DFT results

## W5Rh (space group P4/mmm, no. 123)
HSE results
computed electronic band gap: 0.0 eV

## FePdCu2 (space group I-4m2, no. 119), magnetic configuration: parallel
HISS results
computed electronic band gap: 0.0 eV

## CoSn (space group C2/m, no. 12)
r²SCAN results
computed electronic band gap: 0.0 eV
lab value: CoSn (P6/mmm): band gap = 0 eV (metallic, no gap)

## FePt3Mg2 (space group P4/mmm, no. 123)
PBEsol+DMFT results
largest persistent d-electron local moment in the paramagnet: 2.829 Bohr magnetons
instantaneous d-shell moment (maximum over sites): 2.943 Bohr magnetons

## In3Al2As2Sb3 (space group R3m, no. 160), -3% equibiaxial strain in (0001), other strain components zero
r²SCANh results
computed Eg^dir: 0.365 eV

## CuInSeS (space group Cc, no. 9)
HSE results
computed electronic band gap: 1.0 eV
lab value: CuInSeS (I-42d): band gap = 1.25 eV (powder, diffuse reflectance)

## SnBi2Se2Te2 (space group I-4m2)
WC results
computed electronic band gap: 0.0 eV

## BaPbSn2O6 (space group R32)
HSE results
calculated density: 8.186 g/cm^3
average nearest-neighbor distance: 2.182 Å
cell length a: 5.801 Å
unit-cell edge length c: 14.15 Å
average distance from the Pb site to its 3 nearest neighbors: 2.625 Å

## Ba2ScBiZr2O9 (space group Cmmm)
revTPSS results
remark: doubtful: it includes the strain energy of another functional's geometry
ΔHf: -2.9 eV atom⁻¹

## Cd4Zn4Se7Te (space group Pmm2, no. 25), sheared by +4.5% between the [001] and [100] axes
PBEsol+D3 results
conduction-band effective mass: 0.07 m₀

## TeSe (space group P1, no. 1)
r²SCAN results
remark: doubtful: it relaxed to a cell whose proportions differ from the given one's by over 8%
ΔHf: 0.0 eV atom⁻¹

## Fr3RbAg4 (space group Pmmm, no. 47)
r²SCAN results
mean density of states in a window of roughly ±0.2 eV centred on EF: 0.050 states/eV per atom
polycrystalline shear modulus in the Voigt-Reuss-Hill approximation: 5.73 GPa
Young's modulus (Voigt–Reuss–Hill average): 14.26 GPa
Poisson's ratio (Voigt–Reuss–Hill average): 0.244
speed of sound (longitudinal, polycrystalline): 1.735 km/s
aggregate shear-wave velocity VS: 1.010 km/s

## Cs4CdZnSn2 (space group C2/m)
GGA-PBEsol results
hole effective mass (harmonic mean over directions): 0.565 m₀

## MoCo2B4 (space group Immm, no. 71)
SevenNet-l3i5 (machine-learned potential) results
atomic volume: 8 A^3/atom
lab value: volume = 8.34 Å³/atom (diffraction)

## TiAl3-type TaPd3, +1% equibiaxial strain in (110)
LDA (VWN) results
computed electronic band gap: 0.0 eV

## Pt8SeS7 (space group P1, no. 1), +1.6% uniaxial strain parallel to [010]
HSE results
computed electronic band gap: 1.2 eV